Simulation summary

With GGA-PBE, we obtain for Pb (#225) a K_0 of 40 GPa. When it is measured, the bulk modulus is 44 GPa (298 K).

Calculations on Mg1 S3 Si1 (#148) with GGA-PBEsol yield a K_0 of 85 GPa.

With r²SCAN, we obtain for NbTa2C3 (P-3m1) a K_0 of 329 GPa.

Calculations on K2PdC2 (P-3m1) with PET-OMAD-S (machine-learned potential) yield a K_0 of 36 GPa.

Calculations on Au1 In1 Li2 (#216) with GGA-PBEsol yield a K_0 of 64 GPa.

With PET-OMat-S (machine-learned potential), we obtain for B1 Li1 O4 Pb1 (#82) a K_0 of 71 GPa.

With r²SCAN, we obtain for TaWNb2 (F-43m) a K_0 of 215 GPa.

With PET-OMAD-S (machine-learned potential), we obtain for Pb4 Se3 Te1 (#221) a K_0 of 46 GPa.

With PET-OMAD-S (machine-learned potential), we obtain for WZ InP a K_0 of 64 GPa. Experimentally, InP (cubic, F-43m) has a bulk modulus of 71 GPa.

With GGA-PBEsol, we obtain for Ni1 Ru1 (#123) a K_0 of 288 GPa.

With GGA-PBEsol, we obtain for Ba1 F6 Ge1 (#166) a K_0 of 58 GPa.

With PET-OMAD-S (machine-learned potential), we obtain for Ag2 Ga1 In1 Te4 (#82) a K_0 of 43 GPa.

With GGA-PBEsol, we obtain for Bi1 Rb1 S2 (#166) a K_0 of 42 GPa.

With GGA-PBEsol, we obtain for Pd2 Ta1 (#71) a K_0 of 234 GPa.

Calculations on Al1 Cu1 (#194) with PET-OMat-S (machine-learned potential) yield a K_0 of 108 GPa.

With GGA-PBEsol, we obtain for zinc-blende BP (#216) (-0.75% uniaxial strain along [111]) a K_0 of 173 GPa. In the lab, unstrained BP (zinc blende, F-43m) shows a bulk modulus of 173 GPa (elastic measurements).